Ca3GaO (space group Pm-3m) was studied in DFT (r2SCAN), where its average volume per atom equals 21.9 Å^3/atom. Cd<sub>7</sub>S<sub>5</sub>SeTe (space group R3m, No. 160) was studied in hybrid DFT (HSE06) (remark: doubtful: it includes the strain energy of another functional's geometry), where its heat of formation equals -0.58 eV atom⁻¹. Within DFT (r2SCAN), SrZn<sub>2</sub>GaSn (space group Imm2, No. 44) is found to have a heat of formation of -0.38 eV atom⁻¹. Within DFT-PBEsol, ScIn2N3 (space group Imm2) is found to have a hole eff. mass (directional harmonic avg.) of 1.087 m_0, a Hill-averaged shear modulus G<sub>H</sub> of 45.88 GPa, an aggregate Young's modulus Y (VRH) of 124.0 GPa, a Poisson's ratio ν<sub>H</sub> in the Hill approximation of 0.352 and a polycrystalline longitudinal sound velocity of 5.868 km/s. HfZr3C4 (space group Pm-3m) was studied in PET-OMAD-S (machine-learned potential), where its Hill-averaged shear modulus G<sub>H</sub> equals 143.1 GPa, its aggregate Young's modulus Y (VRH) equals 354.5 GPa, its maximum zone-centre phonon frequency ω<sub>max</sub> of the modelled cell equals 544.6 cm^-1, its excess enthalpy over a mechanical mixture of Fm-3m ZrC and Fm-3m HfC equals 3.132 meV per atom, its Poisson's ratio ν<sub>H</sub> in the Hill approximation equals 0.238 and its polycrystalline longitudinal sound velocity equals 7.113 km/s. WRh3 (space group P63/mmc) was studied in optB86b-vdW, where its heat of formation equals -0.29 eV atom⁻¹. MnScAlS<sub>2</sub>Se<sub>2</sub> (space group P1, No. 1) was studied in hybrid DFT (HSE06), where its heat of formation equals -1.35 eV atom⁻¹. Within TASK, ordered Hf<sub>0.5</sub>Zr<sub>0.5</sub>S<sub>2</sub> (space group P2/m, No. 10) (-0.8% biaxial strain in the (001) plane) is found to have a calculated bandgap energy of 1.59 eV. Sr2ZnCd3Al2Si2 (space group C2) was studied in DFT (LDA), where its near-Fermi-level density of states (DOS, window half-width ≈ 0.2 eV) equals 0.260 states/eV per atom. rock-salt ScS (space group Fm-3m) (+3.6% uniaxial strain along [110]) was studied in AM05, where its near-Fermi-level density of states (DOS, window half-width ≈ 0.2 eV) equals 0.502 states/eV per atom, its mean Fermi velocity ⟨v<sub>F</sub>⟩ equals 7.358 10⁵ m/s, its strain energy equals 8.022 meV per atom and its σ<sub>uniaxial</sub> (tensile > 0) equals 4.084 GPa. Within DFT (LDA), NaLi2MoF6 (space group R-3) (-3% uniaxial strain along [0001]) is found to have a largest single-site spin moment (m<sub>max</sub>) of 2.474 Bohr magnetons. Within hybrid DFT (HSE06), Cs4BeSb2 (space group R-3m) (on the lattice of Cs4BeAs2) is found to have a calculated lowest direct bandgap of 2.201 eV. Within DFT (r2SCAN), InGa<sub>3</sub>AsSb<sub>3</sub> (space group P3m1, No. 156) is found to have an average volume per atom of 28.9 Å^3/atom. Within LMBJ, SrAl<sub>2</sub>C<sub>2</sub> (space group P-3m1, No. 164) (+1.6% biaxial strain in the (0001) plane) is found to have a calculated lowest direct bandgap of 2.061 eV. Within PBEsol+DMFT, HfZrCrN<sub>3</sub> (space group C2, No. 5) is found to have a highest long-lived on-site d-electron moment in the paramagnetic (PM) phase of 2.512 Bohr magnetons and a largest instantaneous d-shell moment m<sub>inst</sub> of 2.898 Bohr magnetons. Within hybrid DFT (HSE06), rock-salt SnTe (space group Fm-3m) is found to have an average volume per atom of 32.1 Å^3/atom. Experiment gives it a volume of 31.55 Å³/atom (diffraction). Within SevenNet-l3i5 (machine-learned potential), CrCdGaF<sub>6</sub> (space group P312, No. 149) is found to have a lowest zone-center optical phonon frequency (negative if imaginary) of 42.12 cm^-1. Within DFT-PBEsol, HfTiRu2 (space group Fm-3m) (-1.2% biaxial strain in the (001) plane) is found to have a lowest zone-center optical phonon frequency (negative if imaginary) of 184.9 cm^-1. Within BEEF-vdW, PtZn2Al (space group P63/mmc) is found to have a near-Fermi-level density of states (DOS, window half-width ≈ 0.2 eV) of 0.221 states/eV per atom. B19 TiNi was studied in hybrid DFT (HSE06) (remark: doubtful: it includes the strain energy of another functional's geometry), where its heat of formation equals -0.35 eV atom⁻¹. In experiments on TiNi (phase not stated), the formation enthalpy is -67.8 kJ/mol (298 K). Within DFT-PBEsol, Pd<sub>6</sub>GeSi<sub>2</sub> (space group P-6, No. 174) is found to have a near-Fermi-level density of states (DOS, window half-width ≈ 0.2 eV) of 0.209 states/eV per atom, a Hill-averaged shear modulus G<sub>H</sub> of 57.78 GPa, an aggregate Young's modulus Y (VRH) of 157.4 GPa, an elastic constant C<sub>11</sub> of 261.8 GPa, an elastic constant C<sub>12</sub> of 163.7 GPa and an elastic constant C<sub>13</sub> of 168.3 GPa. AuCu<sub>2</sub>Mg (space group P4/mmm) was studied in DFT (r2SCAN), where its heat of formation equals -0.20 eV atom⁻¹. Within PET-OMat-S (machine-learned potential), In<sub>2</sub>GaP<sub>2</sub>Bi (space group Cm, No. 8) (remark: without LO-TO splitting) is found to have a maximum zone-center phonon frequency (no LO-TO splitting) of 320 cm^-1. Within DFT-PBEsol, K<sub>4</sub>InBr<sub>5</sub> (space group I4/m, No. 87) is found to have an average volume per atom of 35.0 Å^3/atom. HgCdSSe (space group P6<sub>3</sub>mc, No. 186) was studied in DFT-PBEsol, where its lowest zone-center optical phonon frequency (negative if imaginary) equals 21.01 cm^-1. ordered La<sub>3</sub>As<sub>1.5</sub>P<sub>0.5</sub> (space group Cm, No. 8) (+0.5% uniaxial strain along [100]) was studied in HISS, where its average volume per atom equals 33.6 Å^3/atom. Within rev-vdW-DF2, Ba6BiSb2Br3 (space group C2/m) (remark: doubtful: it includes the strain energy of another functional's geometry) is found to have an excess enthalpy over a mechanical mixture of R-3m Ba<sub>2</sub>SbBr and R-3m Ba<sub>2</sub>BiBr of 0.434 meV per atom. Within optB88-vdW, MnP-type PdSi (space group Pnma) (-1% biaxial strain in the (001) plane) is found to have a calculated bandgap energy of 0.00 eV. Experiment gives unstrained PdSi (B31, Pnma) a band gap of 0 eV (a metal, no gap). Within DFT (r2SCAN), Al2BP3 (space group I-4m2) is found to have a lattice constant a of 3.609 Å, a c of 16.01 Å, a ρ of 2.512 g/cm³, a mean nearest-neighbour (NN) spacing of 2.208 Å, a min. Al–1NN distance of 2.314 Å and a longest Al–X distance (X = first-shell neighbor) of 2.330 Å. ordered Ge<sub>0.1</sub>Sn<sub>0.9</sub> (space group R3m, No. 160) (-1.5% biaxial strain in the (0001) plane) was studied in DFT-PBEsol (remark: without LO-TO splitting), where its maximum zone-center phonon frequency (no LO-TO splitting) equals 212 cm^-1. Within DFT-PBEsol, alpha-PbO2-type MgH<sub>2</sub> (started as Pca21) is found to have a polycrystalline shear wave velocity of 4.684 km/s and a Debye characteristic temperature from elastic data of 721.5 K. Within SevenNet-0+D3(BJ) (machine-learned potential), Pb<sub>2</sub>Sb<sub>2</sub>O<sub>4</sub>IBr (space group Pm, No. 6) (remark: doubtful: it relaxed to a cell whose proportions differ from the given one's by over 8%) is found to have a heat of formation of -1.30 eV atom⁻¹.